Calculations on IrO4Sr [Pbcm] with HSE06 hybrid DFT yield an ion-clamped dielectric constant of 8.97, a real part of the refractive index of 2.99, an optical birefringence of 0.637, a sub-bandgap reflectance of 0.249 and a high-frequency polarizability α∞ of 13.1 Å³ per formula unit.
Calculations on CaF6Sn [R-3] with HSE06 hybrid DFT yield an ion-clamped dielectric constant of 1.87, a real part of the refractive index of 1.37, an optical birefringence of 0.005, a sub-bandgap reflectance of 0.024 and a high-frequency polarizability α∞ of 7.34 Å³ per formula unit.
Calculations on O1-CoO2 [P-3m1] with r2SCAN+U+rVV10 and HSE06 yield an ion-clamped dielectric constant of 8.28, an ionic part of the relative permittivity of 3.52, a real part of the refractive index of 2.88, an optical birefringence of 1.462, a sub-bandgap reflectance of 0.235 and a high-frequency polarizability α∞ of 5.00 Å³ per formula unit.
With r2SCAN and HSE06, we obtain for Cu2F5 [C2/c] an ion-clamped dielectric constant of 6.06, an ionic part of the relative permittivity of 6.25, a real part of the refractive index of 2.46, an optical birefringence of 1.624, a sub-bandgap reflectance of 0.178 and a high-frequency polarizability α∞ of 11.6 Å³ per formula unit.
Calculations on NbO6TaV [P-31c] with r2SCAN+U and HSE06 yield an ion-clamped dielectric constant of 7.25, an ionic part of the relative permittivity of 164, a real part of the refractive index of 2.69, an optical birefringence of 0.195, a sub-bandgap reflectance of 0.210 and a high-frequency polarizability α∞ of 16.2 Å³ per formula unit.
Calculations on stillwellite-type AsBBaO5 with r2SCAN meta-GGA yield an ion-clamped dielectric constant of 2.94, an ionic part of the relative permittivity of 5.65, a real part of the refractive index of 1.72, an optical birefringence of 0.031, a sub-bandgap reflectance of 0.069 and a high-frequency polarizability α∞ of 10.3 Å³ per formula unit.
With r2SCAN and HSE06, we obtain for BaCu2CrS4 [I222] (remark: has imaginary modes) an ion-clamped dielectric constant of 6.77, a real part of the refractive index of 2.60, an optical birefringence of 0.274, a sub-bandgap reflectance of 0.198, a high-frequency polarizability α∞ of 28.4 Å³ per formula unit and a wavenumber of the highest-lying longitudinal polar phonon of 426 1/cm.
Calculations on Ga4SSe3 [P63mc] with r2SCAN and r2SCAN+rVV10 yield an ion-clamped dielectric constant of 6.59, an ionic part of the relative permittivity of 2.14, a real part of the refractive index of 2.57, an optical birefringence of 0.338, a sub-bandgap reflectance of 0.193 and a high-frequency polarizability α∞ of 29.6 Å³ per formula unit. Experiment gives Ga4SSe3 (alloy, P-6m2) a refractive index of 2.78 (in the basal plane, 300 K, near-normal reflectance).
With HSE06 hybrid DFT, we obtain for Sr2CrNbO6 [C2/m] an ion-clamped dielectric constant of 4.70, a real part of the refractive index of 2.17, an optical birefringence of 0.010, a sub-bandgap reflectance of 0.136 and a high-frequency polarizability α∞ of 16.2 Å³ per formula unit.
With r2SCAN and HSE06, we obtain for GdO3Y [Pnma] (remark: has imaginary modes) an ion-clamped dielectric constant of 3.94, a real part of the refractive index of 1.98, an optical birefringence of 0.051, a sub-bandgap reflectance of 0.109, a high-frequency polarizability α∞ of 8.62 Å³ per formula unit and a wavenumber of the highest-lying longitudinal polar phonon of 662 1/cm.
Calculations on K2Cr3Cl2F6 [P21/c] with r2SCAN+U and HSE06 yield an ion-clamped dielectric constant of 2.48, an ionic part of the relative permittivity of 6.12, a real part of the refractive index of 1.58, an optical birefringence of 0.095, a sub-bandgap reflectance of 0.050 and a high-frequency polarizability α∞ of 18.1 Å³ per formula unit.
With HSE06 hybrid DFT, we obtain for CuO4Se [P21/m] an ion-clamped dielectric constant of 3.40, a real part of the refractive index of 1.84, an optical birefringence of 0.053, a sub-bandgap reflectance of 0.088 and a high-frequency polarizability α∞ of 7.76 Å³ per formula unit.
Calculations on Sr2Al(CO3)F5 [P21/c] with r2SCAN meta-GGA yield an ion-clamped dielectric constant of 2.30, an ionic part of the relative permittivity of 4.58, a real part of the refractive index of 1.52, an optical birefringence of 0.083, a sub-bandgap reflectance of 0.042 and a high-frequency polarizability α∞ of 11.1 Å³ per formula unit. As measured, Sr2Al(CO3)F5 (P21/c) has a refractive index of 1.527 (stenonite, monoclinic, at 589 nm, single value).
With r2SCAN+U and HSE06, we obtain for AuO6V2 [P-1] an ion-clamped dielectric constant of 5.79, an ionic part of the relative permittivity of 6.39, a real part of the refractive index of 2.41, an optical birefringence of 0.650, a sub-bandgap reflectance of 0.170 and a high-frequency polarizability α∞ of 18.0 Å³ per formula unit.
With r2SCAN meta-GGA, we obtain for BaCu2SiSeS3 [P1] an ion-clamped dielectric constant of 5.78, an ionic part of the relative permittivity of 3.82, a real part of the refractive index of 2.40, an optical birefringence of 0.308, a sub-bandgap reflectance of 0.170 and a high-frequency polarizability α∞ of 26.9 Å³ per formula unit.
Calculations on beta-MnSe with HSE06 hybrid DFT yield an ion-clamped dielectric constant of 5.39, a real part of the refractive index of 2.32, an optical birefringence of 0.000, a sub-bandgap reflectance of 0.158 and a high-frequency polarizability α∞ of 7.06 Å³ per formula unit. In experiments on MnSe (cubic, Fm-3m), the refractive index is 2.697. In experiments on MnSe (α, Fm-3m), the electronic permittivity is 8 (between 0.1 and 1.0 eV, infrared reflectivity dispersion analysis).
Calculations on O3-type CoNaO2 with r2SCAN+U yield an ion-clamped dielectric constant of 4.88, an ionic part of the relative permittivity of 2.94, a real part of the refractive index of 2.21, an optical birefringence of 0.585, a sub-bandgap reflectance of 0.142 and a high-frequency polarizability α∞ of 5.01 Å³ per formula unit.
With HSE06 hybrid DFT, we obtain for HgZnSeS [R3m] an ion-clamped dielectric constant of 6.90, a real part of the refractive index of 2.63, an optical birefringence of 0.064, a sub-bandgap reflectance of 0.201 and a high-frequency polarizability α∞ of 15.1 Å³ per formula unit.
With r2SCAN and r2SCAN+rVV10, we obtain for Bi2CaF12 [P-1] an ion-clamped dielectric constant of 2.34, an ionic part of the relative permittivity of 3.58, a real part of the refractive index of 1.53, an optical birefringence of 0.015, a sub-bandgap reflectance of 0.044 and a high-frequency polarizability α∞ of 16.3 Å³ per formula unit.
With r2SCAN meta-GGA, we obtain for F9GaSc2 [P-3m1] an ion-clamped dielectric constant of 2.10, an ionic part of the relative permittivity of 4.64, a real part of the refractive index of 1.45, an optical birefringence of 0.001, a sub-bandgap reflectance of 0.034 and a high-frequency polarizability α∞ of 11.8 Å³ per formula unit.
Calculations on MgO9Sb2Sr3 [P-3m1] with HSE06 hybrid DFT yield an ion-clamped dielectric constant of 3.58, a real part of the refractive index of 1.89, an optical birefringence of 0.005, a sub-bandgap reflectance of 0.095 and a high-frequency polarizability α∞ of 21.1 Å³ per formula unit.
Calculations on C6MgN6Na4S6 [P-31c] with r2SCAN meta-GGA yield an ion-clamped dielectric constant of 2.73, an ionic part of the relative permittivity of 2.70, a real part of the refractive index of 1.65, an optical birefringence of 0.153, a sub-bandgap reflectance of 0.060 and a high-frequency polarizability α∞ of 38.7 Å³ per formula unit.
With HSE06 hybrid DFT, we obtain for PbTaF7 [P21/m] an ion-clamped dielectric constant of 2.72, a real part of the refractive index of 1.65, an optical birefringence of 0.034, a sub-bandgap reflectance of 0.060 and a high-frequency polarizability α∞ of 10.6 Å³ per formula unit.
With HSE06 hybrid DFT, we obtain for Ca3LiO6Os [R-3c] an ion-clamped dielectric constant of 4.16, a real part of the refractive index of 2.04, an optical birefringence of 0.000, a sub-bandgap reflectance of 0.117 and a high-frequency polarizability α∞ of 16.3 Å³ per formula unit.